Computed values

AlSbO4 in No. 65, same cell size and shape as AlAsO4 by hybrid DFT (HSE06) -> computed direct gap E_g,dir 5.489 eV
TiBaS3 in No. 167, same cell size and shape as BaHfS3 by DFT-PBEsol (remark: doubtful: the gap is so narrow that the bands may be crossed or inverted) -> computed direct gap E_g,dir 0.137 eV [experiment: unstrained TiBaS3 (hexagonal room-temperature phase, P63cm): band gap = 0.3 eV (300 K, scanning tunnelling spectroscopy)]